DFT results

PBEsol predicts that Mg3Zn2CdS3Se3 [P31m] (uniaxially strained by -2.4% along [0001]) has a volume of 23.2 Å³ per atom.

HSE06@PBE predicts that ZrSiO4 [Cmmm] has a theoretical band gap of 3.40 eV. Experimentally, ZrSiO4 (amorphous) has a band gap of 6.0 eV.

MEAM (force field) gives AlN [F-43m] (+1% biaxial strain in the (111) plane) a volume of 10.5 Å³ per atom. As measured, unstrained AlN (P63mc) has a volume of 10.43 Å³/atom (diffraction).

LDA predicts that Pb6SeS2Te3 [P31m] has a mean electron effective mass of 0.47 electron masses.